DFT results

When BaSrGa (space group F-43m) is calculated with rSCAN, the mean atomic volume is 42.6 A^3/atom.

We ran DFT (PBEsol) on Ag3UO4 (space group I4/mmm) and found that its mean atomic volume is 14.4 A^3/atom.

We ran HSE06 hybrid DFT on LaScO2 (space group R-3m) and found that its formation energy per atom is -2.96 eV/atom.

When PbCrF6 (space group R-3) is calculated with DFT (PBEsol), the lowest Γ-point phonon frequency excluding acoustic modes (imaginary reported as negative) is 86.71 cm⁻¹.

We ran DFT (PBEsol) on ordered Cd0.5Hg0.5Te (space group P-4m2) (superlattice with a 2 + 2 repeat) and found that its κ_l,avg (300 K) is 1.909 W/(m K), its 300 K lattice thermal conductivity (LTC) transverse to the c axis is 2.037 W/(m K) and its average lattice thermal conductivity of the isotopically pure crystal at 300 K is 1.918 W/(m K).

When InGa2S2Se (space group Cm) is calculated with rev-vdW-DF2, the hole effective mass m_h* harmonically averaged over directions is 0.673 m_e.

We ran r2SCAN meta-GGA on ScZn2 (space group P6/mmm) and found that its average DOS within approximately ±0.4 eV of the Fermi level is 0.616 states/eV per atom, its Drude plasma energy ħω_p averaged over directions is 5.663 eV, its Drude plasma frequency for light polarized in the basal plane is 4.872 eV, its ħω_p,c is 6.981 eV, its (ρλ)_avg over directions is 9.948 10⁻¹⁶ Ω m² and its resistivity–mean free path product in the basal plane is 12.98 10⁻¹⁶ Ω m².

When LaPtI (space group P-3m1) (+2.25% (0001) biaxial strain, out-of-plane dimension fixed) is calculated with rev-vdW-DF2, the lowest Γ-point phonon frequency excluding acoustic modes (imaginary reported as negative) is 40.44 cm⁻¹.

We ran r2SCAN meta-GGA on RuGa3 (space group P42/mnm) and found that its mean atomic volume is 17.5 A^3/atom. When it is measured, the volume is 17.56 Å³/atom (diffraction).

When ordered Mg0.25Hg0.75S (space group P-43m) is calculated with r2SCAN meta-GGA, the mean atomic volume is 25.2 A^3/atom.

We ran rVV10 on MgGeS2 (space group P63mc) (on the lattice of MgSnS2) (remark: without LO-TO splitting) and found that its highest-frequency Γ mode without LO–TO splitting is 337 cm⁻¹.

We ran r2SCAN meta-GGA on cadmium selenide (space group R3m) and found that its cell parameter a is 4.339 angstrom, its lattice constant c is 31.86 angstrom, its crystal density is 5.506 g cm⁻³ and its average distance from each atom to its closest neighbor is 2.656 angstrom. As measured, CdSe (P63mc) has a density of 5.74 g/cm³ (300 K).

When TiGe3 (space group I4/mmm) (on the lattice of TiGa3) is calculated with DFT (PBEsol), the average distance from each atom to its closest neighbor is 2.649 angstrom and the average distance from the Ge site to its 12 nearest neighbors is 2.794 angstrom.

When Ta5Pt (space group C2/m) is calculated with r2SCAN meta-GGA, the formation energy per atom is -0.29 eV/atom.

We ran PET-MAD-S 1.6 (machine-learned potential) on Ag2ZnSiO4 (space group Pc) (-1% uniaxial strain along [001]) and found that its lowest Γ-point phonon frequency excluding acoustic modes (imaginary reported as negative) is 45.04 cm⁻¹.

When ordered ZnSn0.5Ge0.5P2 (space group I-4) (strained +2.4% in shear between [100] and [001]) is calculated with HSE06 hybrid DFT, the computed minimum direct energy gap is 1.908 eV.

When Mg4NbS5 (space group I4/m) is calculated with r2SCAN meta-GGA, the crystal density is 3.367 g cm⁻³, the average distance from each atom to its closest neighbor is 2.538 angstrom, the cell parameter a is 8.252 angstrom, the lattice constant c is 5.075 angstrom and the mean interatomic distance between sulfur and its 6 nearest neighbouring atoms is 2.586 angstrom.

When Cs3ZnF6 (space group P-1) is calculated with vdW-DF-C09, the mean atomic volume is 19.8 A^3/atom.

When CsTiO6Cl (space group P312) is calculated with DFT-LDA, the mean atomic volume is 14.7 A^3/atom.

When zincblende zinc sulfide is calculated with DFT (PBEsol) (remark: doubtful), the κ_l,avg (300 K) is 41.21 W/(m K). In experiments on it, the thermal conductivity is 27 W/(m K) (m-ZnS grade).

When Ca2VNi2 (space group C2/m) is calculated with DFT (PBEsol), the average distance from the V site to its 4 nearest neighbors is 2.389 angstrom.

When FeNiP (space group P-62m) (strained +5.4% in shear between [11-20] and [0001]) is calculated with HSE06 hybrid DFT, the magnetic moment is 0.99 μ_B/atom.

We ran DFT (PBEsol) on Sc2PdAg (space group Fm-3m) and found that its lowest Γ-point phonon frequency excluding acoustic modes (imaginary reported as negative) is 65.35 cm⁻¹.

We ran DSH on ordered In0.8Ga0.2P0.8As0.2 (space group I-4m2) (1 GPa) and found that its computed minimum direct energy gap is 1.408 eV.

We ran DFT-LDA on ordered CuIn0.5Al0.5Se0.5S1.5 (space group P1) and found that its computed minimum direct energy gap is 0.568 eV.

When PtAl7 (space group Fmmm) is calculated with r2SCAN meta-GGA, the mean atomic volume is 15.3 A^3/atom.

When Hf3Se4Te2 (space group P-3m1) is calculated with rev-vdW-DF2, the average DOS within approximately ±0.2 eV of the Fermi level is 0.216 states/eV per atom.

We ran DFT (PBEsol) on ordered HgS0.75Se0.25 (space group Pmm2) (remark: without LO-TO splitting) and found that its highest-frequency Γ mode without LO–TO splitting is 269 cm⁻¹.

We ran r2SCAN meta-GGA on Cs6B2SO5 (space group Pm) and found that its static dielectric constant κ is 5.5.

When ZnMg2 (space group I4/mcm) is calculated with HSE12s+SOC, the average DOS within approximately ±0.2 eV of the Fermi level is 0.372 states/eV per atom.

When AuPS2 (space group Cm) (uniaxially strained by +1.6% along [001]) is calculated with rVV10, the mean atomic volume is 22.7 A^3/atom.

We ran PET-OMat-S (machine-learned potential) on AuCuInGaTe2Se2 (space group P1) and found that its isotropic shear modulus μ (Hill approximation) is 18.14 GPa, its aggregate Young's modulus Y (VRH) is 48.27 GPa, its highest Gamma-point phonon wavenumber of the calculated cell is 211.8 cm⁻¹, its mixing energy relative to AuCuInGaTe4 and AuCuInGaSe4 in the I-4 structure is 7.558 meV per atom, its Poisson's ratio (Hill) is 0.331 and its isotropic aggregate V_P is 3.369 km/s.